Simulation summary

Within DFT (r2SCAN), AmHO5S (P2_1/c) is found to have a volume per atom of 12 A^3/atom. Within r²SCAN+rVV10, C20H13ClO3 (P-1) is found to have a volume per atom of 10 A^3/atom. Al2B12H12 (Fm-3) was studied in DFT (r2SCAN), where its volume per atom equals 11 A^3/atom. Within r²SCAN+rVV10, Cs2NbCl6 (I4/mmm) is found to have a volume per atom of 30 A^3/atom. In the lab, Nb2O5 (C2/c) shows a volume of 11.91 Å³/atom (diffraction). Within DFT (r2SCAN), niobium(V) oxide (Nb2O5) (P-1) is found to have a volume per atom of 14 A^3/atom. Al2CFe4 (I4_1/amd) was studied in DFT (r2SCAN), where its volume per atom equals 11 A^3/atom. Within DFT (r2SCAN), La2Co (C2/m) is found to have a volume per atom of 29 A^3/atom. CsAsOF4 (P21/c) was studied in DFT (r2SCAN), where its volume per atom equals 17 A^3/atom. Within r²SCAN+rVV10, SSe3Zr2 (Pmn2_1) is found to have a volume per atom of 25 A^3/atom. MoS2Se2V (P-6m2) was studied in r²SCAN+rVV10, where its volume per atom equals 19 A^3/atom. Within DFT (r2SCAN), PdPtRuTa (Pmmm) is found to have a volume per atom of 15 A^3/atom. Within DFT (r2SCAN), Ca2Cu4GaGe3 (P-4m2) is found to have a volume per atom of 17 A^3/atom. Measurements on C5H8N4O2 (Pca21) find a volume of 9.38 Å³/atom (100 K, diffraction). Within r²SCAN+rVV10, C5H8N4O2 (Pca2_1) is found to have a volume per atom of 9 A^3/atom. Within DFT (r2SCAN), O6RuSr2Yb (P2_1/c) is found to have a volume per atom of 13 A^3/atom. GaLaMg2Si (I4mm) was studied in DFT (r2SCAN), where its volume per atom equals 22 A^3/atom. YPtAg2 (I4/mmm) was studied in DFT (r2SCAN), where its volume per atom equals 19 A^3/atom. Within r²SCAN+U+rVV10, KTlMnBr4 (P21/m) is found to have a volume per atom of 33 A^3/atom. Within r²SCAN+U+rVV10, Br6MnSrTl (P-3) is found to have a volume per atom of 33 A^3/atom. Sc2TiIn (Cmcm) was studied in DFT (r2SCAN), where its volume per atom equals 22 A^3/atom. Within r²SCAN+rVV10, As2GaLiRb2 (Ibam) is found to have a volume per atom of 26 A^3/atom. Ba2CuIrO6 (I4/mmm) was studied in r²SCAN+U, where its volume per atom equals 13 A^3/atom. Within DFT (r2SCAN), P2PdSe3Y6 (C2/m) is found to have a volume per atom of 24 A^3/atom. Within DFT (r2SCAN), Ga2Sc8Sn (C2/m) is found to have a volume per atom of 22 A^3/atom. Au4HfZr (P4/mmm) was studied in DFT (r2SCAN), where its volume per atom equals 19 A^3/atom.